DFT results

[HSE06 hybrid DFT] AgCu2VO4 [C2/c, #15]: calculated band gap = 1.9 eV
[HSE06 hybrid DFT] Sr3PoO6 [P21/c]: calculated band gap = 3.5 eV
[HSE06 hybrid DFT] Hg2P2Se6 [C2/c, #15]: calculated band gap = 1.9 eV
[r2SCAN meta-GGA] strontium orthostannate [Cmce, #64]: calculated band gap = 3.7 eV [expt.: optical gap 4.6 eV (roughly, at an unstated temperature, by optical absorption)]
[HSEsol] LiMg16Zn15Te31F [Cm, #8]: calculated band gap = 2.5 eV
[HSE06 hybrid DFT] TlBaSnTaO6 [F-43m, #216]: calculated band gap = 3.3 eV
[HSE06 hybrid DFT] ordered Mg0.25Cd0.75O [R-3m, #166]: calculated band gap = 1.7 eV
[r²SCANh] ordered Cu3Te1.5S0.5 [R3c, #161]: calculated band gap = 0.0 eV
[DD-r²SCANH with spin-orbit coupling] HfSi5N8 [C2/m, #12]: calculated band gap = 4.3 eV
[HSE06 hybrid DFT] AlSi3AsSe6 [R3m, #160]: calculated band gap = 1.4 eV
[HSE06 hybrid DFT] Ag31Pb2Cu16O4(PO4)15 [P1, #1]: calculated band gap = 1.1 eV
[HSE06 hybrid DFT] tetragonal barium gadolinium tantalate: calculated band gap = 5.0 eV
[HSE06 hybrid DFT] AlGeTaO6 [P42nm]: calculated band gap = 3.8 eV
[r2SCAN meta-GGA] Zr8In [I4/mmm, #139]: calculated band gap = 0.0 eV
[G0W0 with spin-orbit coupling] K2Sr2Te3 [R-3m, #166]: calculated band gap = 3.5 eV
[HSE06 hybrid DFT] MnTiO4 [P2_12_12, #18]: calculated band gap = 2.9 eV